Computed values

crystal; symmetry; system; theory; remark; result; observed
AsOF; Cc; +2% biaxial strain in the (100) plane; PBEsol+D3(BJ); -; mean electron effective mass 0.87 electron masses; -
NbIrSi; Pnma; -; rSCAN; -; density of states within about 0.4 eV of the Fermi level 0.340 states/eV per atom; -
Si7GeSn6; Imm2; -; DFT-PBEsol; -; volume 26 Å³ per atom; -
NbV7B8; C2; +2% (001) biaxial strain; DFT-r2SCAN; -; volume 10 Å³ per atom; -
In4GaN5; I4/m; -; DFT (LDA); doubtful: it includes the strain energy of another functional's geometry; formation energy -0.2 eV per atom; -
Ge2SnS3; P-3m1; -; DFT-PBEsol; -; formation energy -0.3 eV per atom; -
C5H5NO3S; P21/c; at 6 GPa; TASK; -; calculated band gap 3.5 eV; -
CoAl2SO8; Cmmm; -; r²SCAN-L; -; largest spin moment on one atom 0.669 μB; -
silver cyanide; R3m; -1% (11-20) biaxial strain; HSE06+D3; -; strain normal to the (11-20) plane 1.229 %; -
C26H10F4S4; P2_1/c; at p = 2 GPa; PET-MAD-S 1.6+D3(BJ) (machine-learned potential); -; volume 10 Å³ per atom; C26H10F4S4 (P21/c) at ambient pressure: volume = 11.46 Å³/atom (113 K, diffraction)
mercury(II) cyanamide; P2_1/c; at p = 8 GPa; r²SCAN+rVV10; -; mean electron effective mass 0.52 electron masses; -
PbSnSeTe; P4mm; -1.5% uniaxial strain along [001]; DFT-PBEsol; -; volume 30 Å³ per atom; -
nickel germanide; P2_13; -; PET-MAD-S 1.6 (machine-learned potential); -; volume 13 Å³ per atom; NiGe (Pnma): volume = 13.40 Å³/atom (diffraction)
C3H5AuClN; P2_1/m; at p = 2 GPa; MACE-MPA-0+D3(BJ) (machine-learned potential); without LO-TO splitting; highest zone-center phonon frequency 3092 cm⁻¹; -
Mn4Fe7RhSi4; P-43m; -; MACE-MPA-0 (machine-learned potential); -; volume 11 Å³ per atom; -
Cs2RbCoO6; Fm-3m; -; DFT-r2SCAN; -; net magnetic moment 0.6 μB per atom; -
magnesium orthostannate; C2/m; under uniaxial strain of +1.5% in the [100] direction; MVS; -; calculated smallest direct gap 3.809 eV; -
MgCdZn4O6; P3; -; MACE-MPA-0 (machine-learned potential); -; volume 13 Å³ per atom; -
scandium monotelluride; P6_3/mmc; +2% (0001) biaxial strain; DFT-r2SCAN; -; "lattice constant a 4.214 Å; lattice constant c 13.47 Å; density 5.531 g/cm³; mean distance to the nearest neighbour 2.937 Å; shortest distance from Sc to its first shell of neighbours 2.914 Å; longest distance from Sc to its first shell of neighbours 3.006 Å"; "unstrained ScTe (P63/mmc): a = 4.097, c = 13.602 Å (293 K, diffraction); unstrained ScTe (hexagonal, P63/mmc): density = 5.65 g/cm³ (298 K)"
WRh; Amm2; -; DFT (LDA); -; density of states within about 0.4 eV of the Fermi level 0.855 states/eV per atom; -
C3H5NS2; P-1; at p = 1.5 GPa; DFT-r2SCAN; -; calculated band gap 3.0 eV; -
PdAu2In6; C2/m; C2/m order; DFT-r2SCAN; -; volume 23 Å³ per atom; -
CrRu3; Pmmn; -; DFT-HSE06; -; volume 13 Å³ per atom; -
CoCuP; F-43m; fixed CoCuAs cell; DFT (LDA); -; net magnetic moment 0.0 μB per atom; -
plutonium triiodide; -; 2D sheet; PBEsol+SOC; doubtful; work function 5.0 eV; -
NaInO2; I-42d; -; DFT-PBEsol; -; calculated smallest direct gap 1.444 eV; NaInO2 (R-3m): optical gap = 3.85 eV (from a Tauc plot, at an unstated temperature, by diffuse reflectance, on a powder)
NaFeAlH6; P312; -1.5% (0001) biaxial strain; DFT-r2SCAN; -; volume 9 Å³ per atom; -
Si2H7NS; Cc; -; r²SCAN+rVV10; -; calculated band gap 3.3 eV; -
K3Na2AuO2Te; P-4m2; under biaxial strain of +2% in the (001) plane, other dimensions fixed; DFT (LDA); -; "hole mass (harmonic mean over directions) 1.287 m_e; energy relative to the unstrained cell 4.169 meV/atom; mean in-plane stress, positive in tension 1.272 GPa"; -
Zr4Pd5In; P4/mmm; under uniaxial strain of +1% in the [110] direction; DFT-r2SCAN; -; mean transverse strain -0.406 %; -
Zr3CO; R-3; -; SevenNet-0 (machine-learned potential); without LO-TO splitting; highest zone-center phonon frequency 537 cm⁻¹; -
titanium diselenide; R-3m; -; vdW-DF2; -; volume 25 Å³ per atom; TiSe2 (P-3m1): volume = 21.60 Å³/atom (diffraction)